Computed values

When monoclinic GeSiN<sub>2</sub>O in Cm, No. 8 (uniaxial [100] strain of -2%) is calculated with PBE, the average electron effective mass is 0.45 mₑ. When cubic AuCd<sub>3</sub> in Pm-3m, No. 221 (-1.6% (001) biaxial strain) is calculated with vdW-DF-cx, the computed bandgap is 0.00 eV. When tetragonal LiCo<sub>4</sub>PBi<sub>2</sub> in P4/mmm, No. 123 is calculated with PBEsol, the enthalpy of formation is -0.10 eV/atom. When unstrained GeS0.5Se0.5 (alloy, Pnma) is measured, the band gap is 1.38 eV (polarised absorption and photoreflectance). We ran HSE06@PBE on orthorhombic ordered GeS<sub>0.5</sub>Se<sub>0.5</sub> in Pmn2<sub>1</sub>, No. 31 (+2.4% (010) biaxial strain) and found that its computed bandgap is 1.63 eV. We ran PBE+D3(BJ) on monoclinic TiIrBr<sub>6</sub> in C2/c, No. 15 and found that its enthalpy of formation is -0.96 eV/atom. When cubic RbMgF<sub>3</sub> is calculated with PET-OMAD-S (machine-learned potential), the average volume per atom is 13.4 Å^3/atom. Experiment gives InSb (F-43m) a density of 5.77 g/cm³ (300 K). When InSb in P4/nmm is calculated with PBE+D3(BJ), the ρ<sub>calc</sub> is 7.121 g/cm3, the average nearest-neighbor distance ⟨d<sub>NN</sub>⟩ is 3.025 Å, the cell length a is 4.839 Å, the unit-cell edge length c is 4.712 Å and the average nearest-neighbor distance at the 4-coordinate Sb site is 3.025 Å. When tetragonal ordered Ge<sub>0.8</sub>Sn<sub>0.2</sub> in I-4m2, No. 119 is calculated with LDA, the c<sub>33</sub> is 109.0 GPa, the c<sub>44</sub> is 54.25 GPa, the Hill-averaged Poisson ratio is 0.219, the theoretical Vickers hardness (H<sub>v</sub>, empirical model) is 6.724 GPa, the longitudinal wave speed c<sub>L</sub> in a polycrystal is 4.670 km s⁻¹ and the polycrystalline transverse sound velocity is 2.802 km s⁻¹.